DFT results

- MgCdTeSe (Cm), 4 + 4 superlattice: r²SCAN mean nearest-neighbour (NN) distance of selenium for a coordination number of 6 2.844 angstrom, mean nearest-neighbour (NN) distance of tellurium for a coordination number of 6 2.982 angstrom
- rock-salt PbS: PET-MAD-S 1.6 (machine-learned potential) volume per atom 27 Å3/atom [lab value: volume = 25.98 Å³/atom (200 K, diffraction)]
- Ag$_4$Au$_2$InSn (P3m1, no. 156), 1 + 1 superlattice: r²SCAN formation energy from the elements 0.1 eV per atom
- monoclinic BaCaIn2Sb4Sr (No. 8), superlattice with 1/1 periodicity: HSE (remark: doubtful: it includes the strain energy of another functional's geometry) formation energy from the elements -0.8 eV per atom
- Au$_3$GaLa$_4$ (Pmm2, no. 25): mBEEF N(E) within ~0.4 eV of E$_F$ 0.861 states/eV per atom
- CCdHf$_2$ (Cmcm, no. 63): PET-OMat-S (machine-learned potential) Hill-averaged shear modulus G$_H$ 77.66 GPa, isotropic Young's modulus in the Voigt–Reuss–Hill (VRH) scheme 191.4 GPa, highest Γ-point phonon frequency of the simulation cell 607.0 cm^-1, ν (Hill average) 0.232, speed of sound (longitudinal, polycrystalline) 4.371 km/s, speed of sound (shear waves, polycrystal) 2.581 km/s
- NiPt$_2$Zn (P4/mmm, no. 123): r²SCAN formation energy from the elements -0.3 eV per atom
- Co$_2$Ta (Fd-3m, no. 227): MS-B86bl (remark: doubtful: it includes the strain energy of another functional's geometry) formation energy from the elements -0.2 eV per atom